First-principles data

r²SCAN+rVV10 run on cesium silver phosphide (Cs2AgP) (Cmcm) finished: atomic volume = 34 A^3/atom
r²SCAN+rVV10 run on scandium zirconium antimonide (Sc4ZrSb5) (Immm) finished: atomic volume = 25 A^3/atom
r2SCAN meta-GGA run on Sc2Zn3In3 (Pm) finished: atomic volume = 19 A^3/atom
r2SCAN meta-GGA run on Na4CdTl3 (P-4m2) finished: atomic volume = 25 A^3/atom
r2SCAN meta-GGA run on intermetallic La2PtZn3 (Pmm2) finished: atomic volume = 23 A^3/atom
r2SCAN meta-GGA run on intermetallic Hf3Ni12Zn (P4/mmm) finished: atomic volume = 12 A^3/atom
r2SCAN meta-GGA run on WOs3 (P63/mmc) finished: atomic volume = 14 A^3/atom
r2SCAN meta-GGA run on lithium palladium thallium germanide (Li4Pd2TlGe) (P-4m2) finished: atomic volume = 15 A^3/atom
r²SCAN+rVV10 run on C6H9ClINO (P2_1/c) finished: atomic volume = 11 A^3/atom [experimental value: volume 11.73 Å³/atom (200 K, diffraction)]
r²SCAN+rVV10 run on C18H12Dy2O14 (P-1) finished: atomic volume = 11 A^3/atom [experimental value: volume 11.00 Å³/atom (293 K, diffraction)]
r²SCAN+rVV10 run on Pb2InNpCl8 (P2/m) finished: atomic volume = 32 A^3/atom
r2SCAN meta-GGA run on B2C2Y (I4/mcm) finished: atomic volume = 10 A^3/atom
r2SCAN meta-GGA run on intermetallic CaNiAl3 (I4mm) finished: atomic volume = 18 A^3/atom
r²SCAN+U run on Na2Co3Cl8 (R-3m) finished: atomic volume = 23 A^3/atom
r²SCAN+U+rVV10 run on potassium sodium manganese chloride (KNa2MnCl6) (P1) finished: atomic volume = 25 A^3/atom
r2SCAN meta-GGA run on ThSc2 (R-3m) finished: atomic volume = 27 A^3/atom
r²SCAN+rVV10 run on lead europium iodide (PbEu2I6) (R-3m) finished: atomic volume = 43 A^3/atom
r2SCAN meta-GGA run on neodymium magnesium nickel hydride (NdMgNi4H4) (Pmn2_1) finished: atomic volume = 10 A^3/atom
r2SCAN meta-GGA run on intermetallic Ti3V3Sn2 (Pmm2) finished: atomic volume = 17 A^3/atom
r2SCAN meta-GGA run on Ag8BSe6 (Pmn2_1) finished: atomic volume = 21 A^3/atom
r2SCAN meta-GGA run on ZnGaON (P3m1) finished: atomic volume = 12 A^3/atom
r2SCAN meta-GGA run on intermetallic LaIn (Cmcm) finished: atomic volume = 30 A^3/atom
r2SCAN meta-GGA run on intermetallic CoAu3Sn6 (P2_1/c) finished: atomic volume = 22 A^3/atom
r2SCAN meta-GGA run on intermetallic Ca4Ag3Ga (P4/mmm) finished: atomic volume = 25 A^3/atom